Computed values

DFT (r2SCAN) gives titanium trisulfide (TiS3) (P2_1/m) a V/N of 19.3 Å³ per atom. In the lab, TiS3 (P21/m) shows a volume of 18.12 Å³/atom (293 K, diffraction).